{"formula": "C4H4O2", "sg": "#4", "case": "under an applied pressure of 2 GPa", "xc": "r2SCAN+D3(BJ)", "remark": "doubtful: two programs disagree under rVV10", "hole mass (harmonic mean over directions) [m_e]": 2.818}
{"formula": "C4H10Se", "sg": "#4", "case": "under an applied pressure of 3 GPa", "xc": "optB88-vdW", "electron effective mass [electron masses]": 1.06}
{"formula": "Mn2Ni4PtPd", "sg": "Pmmm", "case": "+2.25% biaxial strain in the (001) plane", "xc": "GGA-PBEsol", "density of states within about 0.2 eV of the Fermi level [states/eV per atom]": 0.997, "spin polarisation near the Fermi level [%]": 7.43, "largest spin moment on one atom [μB]": 3.382, "energy relative to the unstrained cell [meV/atom]": 8.894, "mean in-plane stress, positive in tension [GPa]": 5.211}
{"formula": "Al3B3N4As2", "sg": "Amm2", "xc": "rev-vdW-DF2", "density of states within about 0.4 eV of the Fermi level [states/eV per atom]": 0.156}
{"formula": "NbTa2VC3", "sg": "#160", "xc": "GGA-PBEsol", "formation energy [eV per atom]": -0.59}
{"formula": "Zr2InN", "sg": "P63/mmc", "xc": "TM", "remark": "doubtful: it includes the strain energy of another functional's geometry", "formation energy [eV per atom]": -1.20}
{"formula": "cubic perovskite BaNbO3", "xc": "PET-OMAD-S (machine-learned potential)", "volume [Å³ per atom]": 13.6, "lab value": "volume 13.18 Å³/atom (diffraction)"}
{"formula": "Ba2Pt4GeSb3", "sg": "#115", "case": "+0.8% biaxial strain parallel to (110)", "xc": "r²SCAN", "strain normal to the (110) plane [%]": -0.934}
{"formula": "CrBr2", "sg": "Cmc21", "xc": "LDA", "remark": "not the ground state", "theoretical band gap [eV]": 0.16}
{"formula": "FePt4Zn", "sg": "#123", "case": "-1.5% biaxial strain parallel to (001)", "xc": "LDA", "remark": "doubtful", "magnetocrystalline anisotropy (positive for an easy axis) [meV/atom]": 0.735, "magnetocrystalline anisotropy per volume (positive for an easy axis) [MJ/m³]": 8.652, "energy relative to the unstrained cell [meV/atom]": 6.795}
{"formula": "Ti2V2C3", "sg": "#12", "case": "-2.25% biaxial strain parallel to (001)", "xc": "OFR2", "density of states within about 0.2 eV of the Fermi level [states/eV per atom]": 0.412}
{"formula": "FeCoPd4Ni5", "sg": "#8", "case": "+3% biaxial strain parallel to (001)", "xc": "HSE", "theoretical band gap [eV]": 0.00}
{"formula": "C12H4Cl4S4", "sg": "#14", "case": "under an applied pressure of 3 GPa", "xc": "r2SCAN+D3(BJ)", "remark": "doubtful", "electron effective mass [electron masses]": 7.11}
{"formula": "Hf2MnIr2NiAl2", "sg": "#115", "xc": "BLYP", "theoretical band gap [eV]": 0.00}
{"formula": "MoIr3Ni2", "sg": "#12", "xc": "HSE", "formation energy [eV per atom]": -0.01}
{"formula": "PSiF7", "sg": "P-1", "xc": "GW (G0W0 from PBEsol)", "theoretical smallest direct gap [eV]": 7.264}
{"formula": "SeO2", "sg": "P42/mbc", "xc": "optB88-vdW", "volume [Å³ per atom]": 15.1, "lab value": "volume 14.75 Å³/atom (286 K, diffraction)"}
{"formula": "Ni4N3", "sg": "#139", "xc": "SevenNet-l3i5 (machine-learned potential)", "elastic constant C44 [GPa]": 36.30, "Poisson's ratio (Hill average)": 0.408, "longitudinal speed of sound in a polycrystal [km/s]": 6.129, "transverse speed of sound in a polycrystal [km/s]": 2.414, "elastic Debye temperature [K]": 392.3}
{"formula": "CuSnSb", "sg": "#107", "xc": "r2SCAN+D3(BJ)", "formation energy [eV per atom]": 0.24}
{"formula": "MoTlF6", "sg": "#225", "xc": "r2SCAN-L", "density of states within about 0.2 eV of the Fermi level [states/eV per atom]": 1.040, "spin polarisation near the Fermi level [%]": 100, "largest spin moment on one atom [μB]": 0.873}
{"formula": "Ge5Se4Te", "sg": "Immm", "xc": "PET-OMat-S (machine-learned potential)", "volume [Å³ per atom]": 23.6}
{"formula": "HfZr2SnTe8", "sg": "#10", "xc": "r2SCAN+D3(BJ)", "mean distance from the Sn site to its 6 nearest neighbours [Å]": 2.951}
{"formula": "MgAu2Zn6", "sg": "C2/m", "xc": "r²SCAN", "density of states within about 0.2 eV of the Fermi level [states/eV per atom]": 0.260}
{"formula": "MgZn3S4", "sg": "P-43m", "xc": "HISS", "theoretical band gap [eV]": 4.13, "lab value": "Zn0.75Mg0.25S (alloy, P63mc): band gap 3.95 eV (film, 300 K, optical transmission)"}
{"formula": "Ta3Ni4", "sg": "I4/mmm", "case": "-1% uniaxial strain along [100]", "xc": "EAM (force field)", "energy relative to the unstrained cell [meV/atom]": -0.280, "uniaxial stress, positive in tension [GPa]": 0.584}
{"formula": "Pt4CoNi5", "sg": "#123", "xc": "HSEsol", "theoretical band gap [eV]": 0.00}
{"formula": "arsenopyrite-type iridium dinitride", "xc": "HSE", "volume [Å³ per atom]": 9.1}
{"formula": "ScNiZnAl", "sg": "#216", "xc": "mBEEF", "volume [Å³ per atom]": 14.7}
{"formula": "ZrTaNb6", "sg": "#38", "case": "shear strain of +1.2% between the [001] and [010] directions", "xc": "HISS", "theoretical band gap [eV]": 0.00}
{"formula": "Ca3Sc3Ge2TaO14", "sg": "P321", "xc": "r²SCAN", "formation energy [eV per atom]": -3.14}
{"formula": "Mo5Cr", "sg": "C2/m", "case": "+0.5% uniaxial strain along [010]", "xc": "MACE-MPA-0 (machine-learned potential)", "energy relative to the unstrained cell [meV/atom]": 0.457, "uniaxial stress, positive in tension [GPa]": 1.937}
{"formula": "sodium aluminum double tungstate (NaAlW2O8)", "sg": "#164", "xc": "LDA", "remark": "doubtful: it includes the strain energy of another functional's geometry", "formation energy [eV per atom]": -2.61}